Within DFT-PBEsol, Cs2SnF6 (space group P-3m1) is found to have a calculated band gap of 5.1 eV.
Within DFT-PBEsol, MgCd6O7 (space group C2/m, #12) is found to have a calculated band gap of 0.0 eV.
Within hybrid DFT (HSE06), ordered Cd0.5Zn0.5O (space group P3m1, #156) ((0001) plane strained biaxially by -0.75%) is found to have a calculated band gap of 1.5 eV.
ordered RuGe0.5Si0.5 (space group P21, #4) (-1.5% strain applied along the [010] axis) was studied in hybrid DFT (HSE06) (remark: doubtful: the step to a band edge, which was taken from another method's bands, may not hold here), where its calculated band gap equals 0.5 eV. In experiments on unstrained RuGe0.5Si0.5 (alloy, P213), the band gap is 0.2 eV (electrical transport).
Ag2Ta4O11 (space group R-3c, #167) was studied in DFT (r2SCAN), where its calculated band gap equals 2.8 eV. As measured, Ag2Ta4O11 (R-3c) has a band gap of 3.9 eV (powder).
Within PBE0, cubic SrTiO3 (space group Pm-3m, #221) is found to have a calculated band gap of 4.1 eV. As measured, it has a band gap of 3.2 eV (298 K).
MoCrSi2 (space group P21) (-2.4% biaxial strain in the (001) plane) was studied in DFT-PBE, where its calculated band gap equals 0.0 eV.
Within DFT-PBEsol, MnTe (space group P63/mmc, #194) (+4.5% shear, axes [11-20] and [0001]) is found to have a calculated band gap of 0.0 eV. Measurements on unstrained MnTe (NiAs type, P63/mmc) find an optical gap of 1.3 eV (bulk, p-d transition).
Within PBEsol+SOC, LaPd2 (space group P6/mmm, #191) ((0001) plane strained biaxially by +2%) is found to have a calculated band gap of 0.0 eV.
Within DFT (LDA), Mo4S2SeTe5 (space group Pm, #6) is found to have a calculated band gap of 0.5 eV.
ReO3-type AlF3 was studied in DFT-PBE, where its calculated band gap equals 7.3 eV. Experimentally, AlF3 (R-3c) has a band gap of 11.0 eV (approximate value).
ordered Sn3P0.5As1.5 (space group R-3m, #166) (under 0.5 GPa pressure) was studied in DFT (r2SCAN), where its calculated band gap equals 0.0 eV.
Within PBE0, CaO is found to have a calculated band gap of 6.4 eV. When it is measured, the band gap is 7.03 eV.
BaSrHf2O6 (space group Fm-3m, #225) (under 7.5 GPa pressure) was studied in DFT-PBE, where its calculated band gap equals 3.8 eV.
KSrNbBiO6 (space group F-43m, #216) was studied in revTPSS, where its calculated band gap equals 0.0 eV.
defect chalcopyrite CdAl2Te4 ((001) plane strained biaxially by +1.5%) was studied in r2SCAN+rVV10, where its calculated band gap equals 2.2 eV.
Within GW (G₀W₀@PBE), cubic BN is found to have a calculated band gap of 6.1 eV. Experiment gives it a band gap of 6.0 eV (cubic (zincblende), indirect).
Mo4SSe3Te4 (space group Pm, #6) (-2.4% strain applied along the [010] axis) was studied in HSE06@PBE, where its calculated band gap equals 0.9 eV.
Within DFT-PBEsol, WMoSe3Te (space group P3m1, #156) is found to have a calculated band gap of 0.7 eV.
Within DFT (LDA), Ga6PAs3Sb2 (space group Pmm2, #25) (in the In6PAs3Sb2 lattice) is found to have a calculated band gap of 0.0 eV.
cubic Li3Bi (space group Fm-3m, #225) was studied in GW (G₀W₀@PBE), where its calculated band gap equals 0.9 eV. When Li3Bi (Fm-3m) is measured, the band gap is 0.7 eV (thermal gap).
PbSnO3 (space group Amm2, #38) was studied in HSE06@PBE, where its calculated band gap equals 2.5 eV. When PbSnO3 (Fd-3m) is measured, the band gap is 2.8 eV (powder, UV-vis diffuse reflectance).
Within hybrid DFT (HSE06), CdPbO2 (space group P4mm) is found to have a calculated band gap of 2.5 eV.
Rb2PtH6 (space group Fm-3m, #225) (in the Cs2PtH6 lattice) was studied in HSE06@PBE, where its calculated band gap equals 5.1 eV.